Calculated properties

Calculations on Ca2LaTaSe6 (space group R-3) with PET-OMat-S (machine-learned potential) yield an arithmetic mean of the Voigt and Reuss shear moduli of 25.76 GPa, an aggregate Young's modulus Y (VRH) of 65.97 GPa, a C$_{11}$ of 79.55 GPa, a C$_{12}$ of 35.13 GPa, a C$_{13}$ of 33.80 GPa and a C$_{33}$ of 86.56 GPa.
Calculations on MoP (space group P-6m2) with HSE06 yield an electronic DOS in a window of about ±0.2 eV centered on the Fermi energy of 0.288 states/eV per atom and a mean Fermi speed of 7.882 10⁵ m/s.
With TM, we obtain for LiSrCuF$_{6}$ (space group P312, No. 149) (remark: doubtful: it includes the strain energy of another functional's geometry) a ΔH$_{f}$ of -2.69 eV per atom.
With r²SCAN, we obtain for anatase (TiO$_{2}$) (+1% uniaxial strain along [110]) (remark: without LO-TO splitting) a highest Γ-point phonon frequency of 635 cm-1. As measured, unstrained TiO2 (anatase, I41/amd) has a highest zone-centre phonon of 639 cm⁻¹ (powder, Raman).
Calculations on InGa$_{5}$As$_{3}$Sb$_{3}$ (space group P3m1, No. 156) (+1.6% biaxial strain in the (0001) plane) with r2SCAN50 yield a volume of 26.5 Å³/atom.
Calculations on TaSc$_{2}$Ru$_{3}$ (space group P4/mmm, No. 123) (on the lattice of TaTi2Ru3) with LDA yield a computed band gap of 0.00 eV.
Calculations on Ca$_{3}$PbF$_{8}$ (space group Pm-3m, No. 221) with PBEsol yield a CBM effective mass of 1.08 m₀.
Calculations on Au3Sn (space group Pmmn) with PET-OMAD-S (machine-learned potential) yield a bulk modulus K of 117 GPa.